DFT results

## Li2NbBiO6 (R3), +2% biaxial strain in the (0001) plane, other dimensions held
DFT-PBEsol results
mean distance to the nearest neighbour: 1.964 Å
shortest distance from O to its first shell of neighbours: 1.848 Å
longest distance from O to its first shell of neighbours: 2.332 Å

## δ-WN (P-6m2), +3% biaxial strain in the (0001) plane
CHGNet 0.3.0 (machine-learned potential) results
lowest optical phonon at the zone centre (negative if imaginary): 323.6 cm⁻¹

## palladium telluride PdTe2, freestanding sheet, +1% biaxial strain in its plane
MACE-MPA-0 (machine-learned potential) results
energy relative to the unstrained cell: 1.514 meV/atom
mean in-plane stress, positive in tension: 0.364 N/m

## CdZnTe2 (I-42d)
DFT (LDA) results
computed band gap: 0.78 eV

## orthorhombic sodium copper oxide NaCuO2 (#63)
SevenNet-l3i5 (machine-learned potential) results
energy of formation: -1.00 eV per atom

## cubic lead tungsten sulfide Pb3WS6 (#225), on the lattice of Ba3WS6
WC results
computed band gap: 0.00 eV

## orthorhombic S2SeSn3 (#71)
revPBE results
computed band gap: 0.00 eV

## SnSeTe, sheet
DFT-PBEsol results
work function: 5.12 eV

## tetragonal magnesium zinc oxide MgZnO2 (#115), +1.2% biaxial strain in the (001) plane
MACE-MPA-0 (machine-learned potential) results
volume: 12.3 Å³ per atom

## CaMgZn4As4 (P2/m), -3.6% biaxial strain in the (001) plane
PBEsol+D3(BJ) results
volume: 18.1 Å³ per atom

## orthorhombic CHfN3Ti3 (#38)
GFN1-xTB (tight binding) results
shear modulus (Hill average): 115.0 GPa
Young's modulus (Hill average): 293.4 GPa

## trigonal zinc cadmium telluride ZnCd5Te6 (#157)
DFT-PBE results
computed band gap: 0.85 eV

## Ni4Hg3Sn3 (P2/m), +0.75% biaxial strain in the (001) plane
PET-OMat-S (machine-learned potential) results
energy relative to the unstrained cell: 0.849 meV/atom
mean in-plane stress, positive in tension: 0.978 GPa

## GdNdRh2Cd2 (Pnma)
PBE+U results
energy of formation: -0.55 eV per atom

## tungstenite (S2W) (#194)
PBE0@PBE results
computed band gap: 2.12 eV
experiment: band gap = 1.3 eV (approximate)

## orthorhombic magnesium zinc oxide Mg3Zn5O8 (#44), +1.5% biaxial strain in the (010) plane, other dimensions held
GLLB-SC results
computed smallest direct gap: 3.664 eV

## tetragonal Ge2HfO8Zr (#115)
DFT-PBE results
mean electron mass: 0.25 electron masses

## 2H-Se2W, at 1.5 GPa
optB88-vdW results
remark: without LO-TO splitting
top optical phonon: 294 cm⁻¹
experiment: Se2W (P63/mmc) at ambient pressure: highest zone-centre phonon = 310 cm⁻¹ (resonant Raman scattering)

## Sr3RuMnO7 (I4mm)
PBE+U results
net moment: 0.47 μB per atom

## ScGa2AlO6 (R3)
MACE-MPA-0+D3(BJ) (machine-learned potential) results
energy of formation: -2.77 eV per atom

## monoclinic indium aluminum oxide InAl3O6 (#6)
DFT-PBEsol results
remark: doubtful: it includes the strain energy of another functional's geometry
energy of formation: -2.49 eV per atom

## orthorhombic calcium indium oxide Ca2In2O5 (#46)
PBEsol+D3(BJ) results
remark: doubtful
hole mass (harmonic mean over directions): 0.911 m_e

## potassium chloride KCl
PBE+D3 results
volume: 32.6 Å³ per atom
experiment: volume = 30.94 Å³/atom (diffraction)

## rock-salt AgCl (#225), -3% biaxial strain in the (110) plane
DFT-PBEsol results
static permittivity: 13.0
experiment: unstrained AgCl (Fm-3m): static permittivity = 11.2 (293 K, at 10 kHz)